{"formula": "BaCs2S4Sn2", "sg": "C2/m", "case": "neutral S vacancy (6-fold site), 27-atom cell, from the pure elements", "xc": "rev-vdW-DF2", "remark": "doubtful: it includes the strain energy of another functional's geometry", "formation energy [eV]": 2.50}
{"formula": "cubic inverse perovskite Ca3GeO", "case": "Nb replacing Ca, 1 in 21", "xc": "r²SCAN50", "calculated widest gap near the Fermi level [eV]": 2.193, "calculated gap between filled and empty levels [eV]": 2.193, "net spin moment of the cell [μB]": 3, "largest spin moment on one atom [μB]": 1.824, "experiment": "undoped Ca3GeO (Imma): band gap = 0.8 eV (powder, diffuse reflectance)"}